L12 VRh3 (uniaxial strain ∥ [001]: +2.4%, transverse dimensions constant) was studied in PBEsol (remark: without LO-TO splitting), where its highest-frequency Γ mode without LO–TO splitting equals 224 cm-1.

Within LDA, InSnCrF6 in #143 is found to have a volume of 14 Å³ per atom.

Within PBEsol, In2Al2PSbAs2 in #6 is found to have a calculated E_g of 0.6 eV.

inverse Heusler Mn2RuSn in F-43m was studied in SCAN, where its average DOS within approximately ±0.2 eV of the Fermi level equals 0.377 states/eV per atom, its ⟨v_F⟩ equals 4.150 10⁵ m/s, its spin polarization near the Fermi level equals 37.06 % and its maximum site-projected spin moment equals 3.922 Bohr magnetons.

Mg2SnS3O in #8 was studied in PBEsol, where its bulk modulus K equals 42 GPa.

Within PET-OMAD-S (machine-learned potential), silver indium ditelluride in #115 is found to have a bulk modulus K of 40 GPa. Experiment gives AgInTe2 (I-42d) a bulk modulus of 34.01 GPa (powder).

Within r2SCAN, Ba2MgS2Cl2 in #139 is found to have a harmonic mean of the directional hole effective masses of 0.807 m_e and a maximum phonon frequency at Γ (simulation cell) of 373.3 cm-1.

Within HSE06+D3(BJ), CuAgTe4O10 in #2 (remark: doubtful) is found to have a harmonic mean of the directional hole effective masses of 1.280 m_e.

Within SevenNet-0 (machine-learned potential), HfTaCoNi in Amm2 is found to have a ΔE_f of -0.4 eV per atom.

Al3GaP2AsSb in #25 was studied in PET-MAD-S 1.6+D3(BJ) (machine-learned potential), where its VRH shear modulus G equals 39.06 GPa, its modulus of elasticity (Hill average) equals 98.55 GPa, its maximum phonon frequency at Γ (simulation cell) equals 406.6 cm-1, its mixing enthalpy with respect to Pmm2 Ga4P2AsSb and Pmm2 Al4P2AsSb equals 11.86 meV/atom, its Hill-averaged Poisson ratio equals 0.262 and its Vickers hardness (empirical model) equals 5.898 GPa.

Within LDA, ZnZrRuRh in #216 is found to have a volume of 15 Å³ per atom.

In3AlAs2Sb2 in #156 was studied in LDA, where its volume equals 29 Å³ per atom.